Calculated properties

Within HSE06, BiAl3S3 (R3m) is found to have a theoretical energy band gap of 1.69 eV.

Within r²SCAN, a (11-23) slab of Ca2Rh3Sb (R-3m) is found to have a surface energy of 1.30 J m⁻².

half-Heusler ZrPdPb (F-43m) (temperature: 900, bands: hse06, carriers: holes, doping: 19) was studied in perturbation theory (r²SCAN), where its optical dielectric constant (AMSET input) equals 20.6.

Within HSE06, ordered CdTe0.5Se0.5 (I-42d) is found to have a theoretical energy band gap of 1.46 eV.

A (12-30) slab of SrHg4Cd (P-6) was studied in r²SCAN, where its surface energy equals 0.47 J m⁻².

Within HSE06, LiZnGaN2 (P-4m2) is found to have a theoretical direct gap Eg^dir of 2.16 eV, a bandgap calculated with spin–orbit coupling (SOC) of 2.16 eV, a calculated density of 5.49 g/cm^3 and an energy relative to the most stable decomposition products of 138 meV/atom.

Within r²SCAN, TlPO3 (P2_12_12_1) is found to have a magnetic moment per atom of 0.00 μ_B/atom.

Within r²SCAN, the (110) surface of AgAlSi2As2P2 (P-4) is found to have an E_vac − EF of 5.23 eV.

LiBO2 (R-3c) was studied in r²SCAN, where its atomic volume equals 9.0 Å³ per atom. When LiBO2 (P21/c) is measured, the volume is 9.26 Å³/atom (diffraction).

Within r²SCAN+U, Al3VO6 (R3) is found to have a calculated density of 4.23 g/cm^3 and an energy relative to the most stable decomposition products of 31 meV/atom.

Within r²SCAN, of the electrons alone, at long wavelengths, Ba2MoO5 (P4mm) is found to have a Δn of 0.074 and a refractive index n of 1.937.

Ti2W3Al (R-3m) was studied in r²SCAN, where its incompressibility equals 189 GPa.

YRh3O6 (C2/m) was studied in r²SCAN, where its magnetic moment per atom equals 0.00 μ_B/atom.

beta-Mo2N was studied in r²SCAN, where its calculated density equals 9.53 g/cm^3, its energy relative to the most stable decomposition products equals 44 meV/atom, its crystal binding energy relative to isolated atoms equals 5.67 eV per atom and its DOS(EF) equals 0.68 per eV per atom. Experimentally, Mo2N (I41/amd) has a density of 9.3 g/cm³ (β, tetragonal).

The (001) surface of Fe8NiPd3 (P4/mmm) was studied in r²SCAN, where its surface energy equals 1.99 J m⁻².

Fe3Co2NiSi2 (Amm2) was studied in r²SCAN, where its E_form equals -0.19 eV per atom.